Q: What does r2SCAN meta-GGA give for tetragonal Ni$_5$GaAs (P4/mmm, no. 123)?
A: The density is 8.727 g/cm³, the mean distance to the nearest neighbour is 2.372 Å, the lattice constant a is 3.629 Å, the lattice constant c is 6.329 Å and the mean distance from the Ga site to its 12 nearest neighbours is 2.521 Å.

Q: What does HSE06 hybrid DFT give for monoclinic TiAsO$_4$F (C2/m, no. 12)?
A: The density is 3.550 g/cm³, the mean distance to the nearest neighbour is 1.743 Å, the lattice constant a is 8.472 Å, the lattice constant b is 6.503 Å, the lattice constant c is 8.205 Å and the β of the conventional cell is 121.6 °.

Q: What does GGA-PBEsol give for cubic perovskite SnTiO$_3$ (optimization started from an orthorhombic Pmmm cell)?
A: The density is 5.998 g/cm³, the mean distance to the nearest neighbour is 2.113 Å, the lattice constant a is 3.902 Å and the shortest distance from Sn to another atom is 2.759 Å.

Q: What does r2SCAN+D3(BJ) give for rhombohedral P$_4$Te$_3$ (R$\bar{3}$m, no. 166)?
A: The density is 5.401 g/cm³, the mean distance to the nearest neighbour is 2.632 Å, the lattice constant a is 3.778 Å, the lattice constant c is 75.60 Å and the mean distance from the P site to its first shell of neighbours is 2.649 Å.

Q: What does r2SCAN meta-GGA give for Sr2Au2TiSe5 (C2/m)?
A: The density is 6.992 g/cm³, the mean distance to the nearest neighbour is 2.701 Å, the lattice constant a is 12.31 Å, the lattice constant b is 3.995 Å, the lattice constant c is 10.89 Å and the β of the conventional cell is 116.1 °.

Task: estimate the r2SCAN meta-GGA result for Mg2BeCd3Se6 (P3m1).
Answer: density 4.611 g/cm³, mean distance to the nearest neighbour 2.522 Å, lattice constant a 4.176 Å, lattice constant c 20.71 Å and mean distance from the Se site to its first shell of neighbours 2.573 Å

Q: What does HSE06 hybrid DFT give for rhombohedral YGaB$_2$O$_6$ (R$\bar{3}$, no. 148)?
A: The density is 4.528 g/cm³, the mean distance to the nearest neighbour is 1.528 Å, the lattice constant a is 4.754 Å, the lattice constant c is 15.53 Å and the mean distance from the Ga site to its 6 nearest neighbours is 1.991 Å.

Q: What does HSE06+D3 give for rhombohedral potassium hexaiodotellurate (R$\bar{3}$, no. 148)?
A: The density is 4.110 g/cm³, the mean distance to the nearest neighbour is 3.072 Å, the lattice constant a is 8.318 Å, the lattice constant c is 19.57 Å and the mean distance from the K site to its 6 nearest neighbours is 3.706 Å.

Task: estimate the rev-vdW-DF2 result for monoclinic H$_3$CdSCl$_3$ (Pm, no. 6).
Answer: density 2.931 g/cm³, mean distance to the nearest neighbour 1.928 Å, lattice constant a 5.166 Å, lattice constant b 5.191 Å, lattice constant c 5.364 Å and β of the conventional cell 91.23 °

Q: What does r2SCAN meta-GGA give for trigonal Pd$_9$Pb$_2$Ge (P$\bar{3}$m1, no. 164)?
A: The density is 12.29 g/cm³, the mean distance to the nearest neighbour is 2.785 Å, the lattice constant a is 5.699 Å, the lattice constant c is 6.938 Å and the mean distance from the Ge site to its 12 nearest neighbours is 2.806 Å.

Task: estimate the r2SCAN meta-GGA result for tetragonal HfMo$_4$N$_4$ (I4/m, no. 87).
Answer: density 10.30 g/cm³, mean distance to the nearest neighbour 2.164 Å, lattice constant a 6.823 Å, lattice constant c 4.281 Å and mean distance from the Mo site to its 5 nearest neighbours 2.190 Å

Task: estimate the r2SCAN+rVV10 result for Mo3VS8 (Imm2).
Answer: density 4.630 g/cm³, mean distance to the nearest neighbour 2.380 Å, lattice constant a 3.175 Å, lattice constant b 24.42 Å, lattice constant c 5.507 Å and mean distance from the S site to its 3 nearest neighbours 2.387 Å

Q: What does GGA-PBEsol give for TiFePtZn (F-43m)?
A: The density is 11.48 g/cm³, the mean distance to the nearest neighbour is 2.577 Å, the lattice constant a is 5.950 Å and the mean distance from the Fe site to its 8 nearest neighbours is 2.577 Å.

Task: estimate the r2SCAN+D3(BJ) result for hexagonal niobium disulphide (P$\bar{6}$m2, no. 187).
Answer: density 4.165 g/cm³, mean distance to the nearest neighbour 2.470 Å, lattice constant a 3.330 Å, lattice constant c 6.519 Å and mean distance from the Nb site to its 6 nearest neighbours 2.470 Å
In the lab, NbS2 (P-6m2) shows a = 3.29 Å (film, 1 layer, 30 K, LEED). In the lab, NbS2 (rhombohedral, R3m) shows a density of 4.4 g/cm³ (298 K).

Q: What does r2SCAN meta-GGA give for tetragonal Hf$_2$Ir$_2$Co$_2$InPb (P$\bar{4}$m2, no. 115)?
A: The density is 14.71 g/cm³, the mean distance to the nearest neighbour is 2.776 Å, the lattice constant a is 4.552 Å, the lattice constant c is 6.435 Å and the mean distance from the Pb site to its 8 nearest neighbours is 2.806 Å.

Q: What does r2SCAN meta-GGA give for Cs4MgCdGe2 (C2/m)?
A: The density is 4.013 g/cm³, the mean distance to the nearest neighbour is 3.275 Å, the lattice constant a is 8.574 Å, the lattice constant b is 11.78 Å, the lattice constant c is 6.666 Å and the β of the conventional cell is 90.09 °.

Q: What does r2SCAN meta-GGA give for orthorhombic YGaO$_3$ (Imma, no. 74)?
A: The density is 6.195 g/cm³, the mean distance to the nearest neighbour is 2.018 Å, the lattice constant a is 5.346 Å, the lattice constant b is 7.717 Å, the lattice constant c is 5.369 Å and the mean distance from the Y site to its 5 nearest neighbours is 2.301 Å.

Task: estimate the GGA-PBEsol result for orthorhombic FePbGe (Ima2, no. 46).
Answer: density 10.69 g/cm³, mean distance to the nearest neighbour 2.634 Å, lattice constant a 5.177 Å, lattice constant b 6.387 Å, lattice constant c 6.307 Å and mean distance from the Ge site to its 15 nearest neighbours 3.093 Å

Task: estimate the GGA-PBEsol result for orthorhombic TaFePd$_4$ (Cmmm, no. 65).
Answer: density 12.76 g/cm³, mean distance to the nearest neighbour 2.669 Å, lattice constant a 3.861 Å, lattice constant b 11.54 Å, lattice constant c 3.870 Å and mean distance from the Ta site to its 12 nearest neighbours 2.694 Å

Q: What does HSE06 hybrid DFT give for RaAs2O6 (P-31m)?
A: The density is 6.233 g/cm³, the mean distance to the nearest neighbour is 1.940 Å, the lattice constant a is 4.905 Å, the lattice constant c is 6.032 Å and the mean distance from the As site to its 6 nearest neighbours is 1.838 Å.

Q: What does rev-vdW-DF2 give for trigonal SnMo$_3$S$_2$Se$_4$Te$_2$ (P3m1, no. 156)?
A: The density is 6.570 g/cm³, the mean distance to the nearest neighbour is 2.701 Å, the lattice constant a is 3.289 Å, the lattice constant c is 28.10 Å and the mean distance from the Sn site to its 6 nearest neighbours is 3.289 Å.

Q: What does GGA-PBEsol give for orthorhombic Ir$_2$PtMn (Pmmm, no. 47)?
A: The density is 19.24 g/cm³, the mean distance to the nearest neighbour is 2.622 Å, the lattice constant a is 2.699 Å, the lattice constant b is 3.722 Å, the lattice constant c is 5.451 Å and the mean distance from the Ir site to its 12 nearest neighbours is 2.686 Å.

Task: estimate the r2SCAN meta-GGA result for monoclinic Ca$_2$GeS$_3$ (C2/c, no. 15).
Answer: density 3.045 g/cm³, mean distance to the nearest neighbour 2.682 Å, lattice constant a 12.63 Å, lattice constant b 5.676 Å, lattice constant c 7.982 Å and β of the conventional cell 108.4 °

Q: What does r2SCAN meta-GGA give for 5H-BaCrO$_3$ (P$\bar{3}$m1, no. 164) (remark: not the ground state)?
A: The density is 6.273 g/cm³, the mean distance to the nearest neighbour is 2.089 Å, the lattice constant a is 5.621 Å, the lattice constant c is 11.48 Å and the mean distance from the Cr site to its 6 nearest neighbours is 1.936 Å.